{"formula": "BaCaSnO4", "sg": "Cmc21", "xc": "SevenNet-0 (machine-learned potential)", "volume [A^3/atom]": 15.7}
{"formula": "Ga4NPAs2", "sg": "P-4m2, No. 115", "xc": "r2SCAN", "volume [A^3/atom]": 18.8}
{"formula": "Br", "sg": "C2/m, No. 12", "case": "4 GPa", "xc": "rVV10", "volume [A^3/atom]": 27.2, "expt.": "Br (Cmce) at ambient pressure: volume 33.99 Å³/atom (250 K, diffraction)"}
{"formula": "NiPt", "sg": "Pmma, No. 51", "case": "6 GPa", "xc": "MEAM (force field)", "volume [A^3/atom]": 12.7}
{"formula": "Ti2CuAl3", "sg": "P63/mmc", "xc": "EAM (force field)", "remark": "doubtful: it relaxed to a cell whose proportions differ from the given one's by over 8%", "volume [A^3/atom]": 16.1}
{"formula": "C8H6I4", "sg": "P-1, No. 2", "xc": "r2SCAN+D3(BJ)", "volume [A^3/atom]": 16.8}
{"formula": "HfFe4Al8", "sg": "I4/mmm, No. 139", "xc": "PET-OMat-S (machine-learned potential)", "volume [A^3/atom]": 14.0}
{"formula": "BaAu", "sg": "Pnma, No. 62", "case": "+0.75% [010] uniaxial strain", "xc": "PET-MAD-S 1.6 (machine-learned potential)", "volume [A^3/atom]": 33.2, "expt.": "unstrained BaAu (Pnma): volume 32.83 Å³/atom (diffraction)"}
{"formula": "ScAuCd", "sg": "P4/mmm, No. 123", "xc": "PBEsol", "volume [A^3/atom]": 19.0}
{"formula": "Sc5Ag4Al", "sg": "P4/mmm, No. 123", "xc": "HSE06", "volume [A^3/atom]": 20.1}
{"formula": "BeAg2PbS4", "sg": "I-42m, No. 121", "xc": "PBEsol", "volume [A^3/atom]": 21.2}
{"formula": "ordered SnS0.2Te0.8", "sg": "Imm2, No. 44", "case": "8 GPa", "xc": "PBEsol", "volume [A^3/atom]": 26.1}
{"formula": "FeN3O3Br", "sg": "P63mc, No. 186", "case": "2 GPa", "xc": "rVV10", "volume [A^3/atom]": 15.6}
{"formula": "Au4AgSb", "sg": "Cmmm, No. 65", "xc": "r2SCAN", "volume [A^3/atom]": 18.9}
{"formula": "Sr6Al2O", "sg": "Fm-3m", "xc": "HSE06", "volume [A^3/atom]": 33.3}
{"formula": "In5BP6", "sg": "C2/m, No. 12", "xc": "PBEsol", "volume [A^3/atom]": 19.2}